Computed values

Formula, Symmetry, System, Theory, Result, lab value
LiMo3S6, "P-3m1, trigonal", using the LiMo3Se6 cell parameters, LDA, density of states N(E) averaged over approximately EF ± 0.2 eV 0.615 states/eV per atom, -
WAlN2, "P3m1, trigonal", -1.2% (0001) biaxial strain, PBE, density of states N(E) averaged over approximately EF ± 0.2 eV 0.660 states/eV per atom; mean magnitude of the group velocity on the Fermi surface 2.455 10⁵ m/s, -
AuO2 (gold dioxide), "Fmmm, orthorhombic", -1.5% (001) biaxial strain, r²SCAN+rVV10, density of states N(E) averaged over approximately EF ± 0.2 eV 0.755 states/eV per atom; mean magnitude of the group velocity on the Fermi surface 2.515 10⁵ m/s; strain-induced change in total energy 4.490 meV atom⁻¹; average in-plane stress (σxx + σyy)/2 (tensile > 0) -2.936 GPa, -
TiMo7, C2/m, -3% uniaxial strain along [001], revPBE, density of states N(E) averaged over approximately EF ± 0.2 eV 0.515 states/eV per atom, -
hexagonal BaVSe3, "P63/mmc, hexagonal", ferromagnetic order, PBE, density of states N(E) averaged over approximately EF ± 0.2 eV 0.769 states/eV per atom; degree of spin polarisation around EF 69.69 %; maximum atom-resolved spin moment 1.034 μ_B, -
CoPd3, P4/mmm, at 16 GPa, r2SCAN, density of states N(E) averaged over approximately EF ± 0.2 eV 0.794 states/eV per atom; mean magnitude of the group velocity on the Fermi surface 4.626 10⁵ m/s; degree of spin polarisation around EF -60.80 %; maximum atom-resolved spin moment 2.144 μ_B, "CoPd3 (alloy, Fm-3m) at ambient pressure: ordered moment 2 μB (for Co, neutron diffuse scattering)"
NbWSSe3, "P3m1, trigonal", -2% (0001) biaxial strain, PBE, density of states N(E) averaged over approximately EF ± 0.2 eV 0.495 states/eV per atom, -
TaVRu2, "P4/mmm, tetragonal", -2.25% (001) biaxial strain, r2SCAN, density of states N(E) averaged over approximately EF ± 0.2 eV 0.734 states/eV per atom; mean magnitude of the group velocity on the Fermi surface 4.424 10⁵ m/s; strain-induced change in total energy 17.34 meV atom⁻¹; average in-plane stress (σxx + σyy)/2 (tensile > 0) -9.029 GPa, -